Computed values

According to DFT-PBE, Tl4SnTe3 [I4/mcm] has a mean atomic volume of 33.4 Å^3/atom. Experimentally, Tl4SnTe3 (I4/mcm) has a volume of 31.84 Å³/atom (diffraction). At the DFT-r2SCAN level, Li5OCl3 [Cmcm] (ISPIN = 1) shows a calculated smallest direct gap of 4.71 eV. According to G0W0@HSE06, Cs2MgSn [Cmcm] (start: HSE06) has a lowest direct HSE06+G0W0 bandgap of 0.97 eV and an E_g^dir − E_g (HSE06+G0W0) of 0.00 eV. According to DFT-r2SCAN, NiSn2 [Fm-3m] has a magnetization M of 0.00 μB per atom. At the r2SCAN+rVV10 level, La2TeBr2 [R-3m] shows a density ρ of 5.50 g/cm3, a cohesive energy of 4.70 eV atom⁻¹ and a DOS at E_F of 0.315 per eV per atom. According to DFT-r2SCAN, Fe6PdInN2 [Fm-3m] has a mean atomic volume of 11.7 Å^3/atom. At the r2SCAN+rVV10 level, RbAuTe [Pmma] shows a calculated band gap E_g of 1.17 eV. According to r2SCAN+rVV10, silver bismuth telluride (AgBiTe2) [R-3m] has a density ρ of 8.18 g/cm3, a signed distance to the hull of all other phases (positive above) of 13 meV per atom and a cohesive energy of 2.87 eV atom⁻¹. Measurements on AgBiTe2 (room-temperature phase, hexagonal) find a density of 8.3 g/cm³ (298 K, not thermodynamically stable, X-ray). According to DFT-HSE06, Na2MgGeS4 [Pc] has a calculated band gap E_g of 3.97 eV. According to DD-r2SCANH with spin-orbit coupling, Rb2Sr(SeO4)2 [R-3m] has a calculated band gap E_g of 8.49 eV. According to r2SCAN+rVV10, AgPd2Br5 [Fdd2] (no spin) has a mean atomic volume of 25.4 Å^3/atom. According to r2SCAN+rVV10, LaThPN4 [P21/m] has a mean atomic volume of 14.4 Å^3/atom. According to optB86b-vdW, NaYBr4 [I4_1/a] has an E_form of -1.74 eV atom⁻¹. At the DFT-PBE level, Al3B5C [P-62m] shows a magnetization M of 0.00 μB per atom. At the r2SCAN+rVV10 level, orthorhombic silicon disulfide [Ibam] shows an E_form of -0.75 eV atom⁻¹. When it is measured, the formation enthalpy is -250.6 kJ/mol (298 K). According to DFT-HSE06, Tl2CaTa2O7 [C2/m] has a calculated smallest direct gap of 3.54 eV.